DFT results

rev-vdW-DF2 gives Heusler Co$_2$TiSn a net moment of 0.50 μB per atom. When Co2TiSn (Fm-3m) is measured, the net moment is 0.492 μB/atom (at 5 K, by SQUID magnetometry, on a polycrystal).

r²SCAN gives La$_2$MgTiO$_6$ (lanthanum magnesium titanate) in P2$_1$/c an electronic permittivity of 4.78.

LDA gives Ba$_2$SmInSe$_5$ in Cmc2$_1$ a lattice constant a of 4.233 Å, a lattice constant b of 18.455 Å and a lattice constant c of 12.998 Å. Experimentally, it has a = 4.287, b = 18.805, c = 13.25 Å (153 K, diffraction, on the paper's own axes).

B3LYP gives Co3S4 in Fd-3m a calculated band gap of 2.10 eV.

PBEsol-1/2 predicts that tetragonal CsPb$_2$Br$_5$ in I4/mcm (structure from r2SCAN with the rVV10 vdW correction) has a calculated band gap of 4.35 eV. As measured, it has an optical gap of 3.4 eV (tetragonal layered, single crystal, UV-vis absorption).

GGA-PBEsol gives TmPO$_4$ (thulium orthophosphate) in I4$_1$/amd (remark: the highest polar mode's) a TO phonon at Γ of 1045 cm⁻¹.

vdW-DF-cx predicts that Ba$_2$BiInSe$_5$ in Cmc2$_1$ has an energy of formation of -1.26 eV per atom.

RPBE predicts that C15 NbCr2 in Fd-3m has a lattice constant a of 6.988 Å. Experiment gives NbCr2 (Fd-3m) a = 6.99 Å.